Simulation summary

crystal; symmetry; case; functional; remark; result; experiment
AlCCrTa; #164; at a pressure of 15 GPa; r²SCAN; -; V/N 11.9 Å³/atom; -
Pd2CuBi; P-6m2; -; optB88-vdW; -; "average DOS within approximately ±0.2 eV of the Fermi level 0.421 states/eV per atom; Fermi velocity averaged over the Fermi surface 6.730 10⁵ m/s"; -
InGa2As3; P3m1; -; SevenNet-0 (machine-learned potential); -; V/N 25.7 Å³/atom; -
SrCaHfSnO6; F-43m; -; r²SCAN; -; E_form -3.06 eV atom⁻¹; -
CNVW; #119; -; LAK; -; "average DOS within approximately ±0.2 eV of the Fermi level 0.644 states/eV per atom; spin polarisation in the vicinity of the Fermi level 29.25 %; largest single-site spin moment (m_max) 1.483 μB"; -
Co9NbTa2; #123; uniaxially strained by -1.5% along [110]; SevenNet-0 (machine-learned potential); -; V/N 12.0 Å³/atom; -
H2NbSc; #47; (100) in-plane biaxial strain of +2.4%; PET-MAD-S 1.6 (machine-learned potential); without LO-TO splitting; highest Γ-point phonon frequency 1488 cm-1; -
NbO5Ta; #107; -; GLLB-SC; -; calculated E_gap 3.31 eV; -
LiO8; #12; +2% biaxial strain parallel to (001), zero out-of-plane strain; rev-vdW-DF2; -; "average DOS within approximately ±0.2 eV of the Fermi level 0.404 states/eV per atom; strain energy Es 2.742 meV per atom; average in-plane stress (σxx + σyy)/2 (tensile > 0) 1.913 GPa"; -
BiClMg2; #160; -; MACE-MPA-0 (machine-learned potential); -; lowest q = 0 optical phonon frequency ν_opt (minus sign if imaginary) -49.41 cm-1; -
BiBr2CrS2; #25; uniaxially strained by +3.6% along [010]; rev-vdW-DF2; -; V/N 26.8 Å³/atom; -
Co3La2; #64; -; GGA-PBEsol; -; V/N 18.1 Å³/atom; volume 19.59 Å³/atom (diffraction)
Ba2LaO6Pa; #225; -; MACE-MPA-0 (machine-learned potential); -; "second-order elastic constant C11 204.9 GPa; second-order elastic constant C12 66.40 GPa; second-order elastic constant C44 -6.11 GPa"; -
Co9NbTaTi; #99; (001) in-plane biaxial strain of -2%; PW91; -; "average DOS within approximately ±0.4 eV of the Fermi level 1.179 states/eV per atom; strain energy Es 11.85 meV per atom; average in-plane stress (σxx + σyy)/2 (tensile > 0) -7.833 GPa"; -
LaLuO3; #156; -; LDA; -; E_form -3.73 eV atom⁻¹; -
InSe; #58; -; WC; doubtful: it includes the strain energy of another functional's geometry; E_form -0.45 eV atom⁻¹; InSe (phase not stated): formation enthalpy -118 kJ/mol (powder, 298.15 K, uncertainty 13 kJ/mol, auxiliary data not documented, oxygen combustion calorimetry)